At the HSE06 hybrid DFT level, Ca3WO6 [R-3] shows a calculated least direct gap of 4.91 eV and a calculated band gap with spin-orbit coupling of 4.84 eV. In the lab, Ca3WO6 (P21/c) shows a band gap of 3.6 eV (powder, diffuse reflectance).
At the HSE06 hybrid DFT level, cadmium thiogallate (CdGa₂S₄) shows a calculated least direct gap of 3.30 eV and a calculated band gap with spin-orbit coupling of 3.28 eV. Experiment gives CdGa2S4 (I-4) a smallest direct gap of 3.25 eV (thiogallate, 300 K, forbidden transition, optical) and a band gap of 3.44 eV (298 K, direct; nature of gap disputed, absorption).
According to HSE06 hybrid DFT, Sr₂P₂S₆ [R3̄, No. 148] has a calculated least direct gap of 4.25 eV.
At the r2SCAN+U level, MgCd₂P₂O₈ [P1̄, No. 2] shows a calculated least direct gap of 3.99 eV.
At the HSE06+D3 level, trifluoroiodomethane [Cmce, No. 64] shows a calculated least direct gap of 4.92 eV, a density of 3.10 g/cm³ and an energy above competing phases of 209 meV/atom.
According to HSE06 hybrid DFT, tricalcium aluminate [R3̄, No. 148] has a calculated least direct gap of 4.97 eV.
According to HSE06 hybrid DFT, SnHgTl₂Se₄ [I4̄2m, No. 121] has a calculated least direct gap of 1.13 eV. When it is measured, the band gap is 1.26 eV.
At the HSE06 hybrid DFT level, BeSr₂O₃ [Cmce, No. 64] shows a calculated least direct gap of 5.63 eV and a calculated band gap with spin-orbit coupling of 5.50 eV.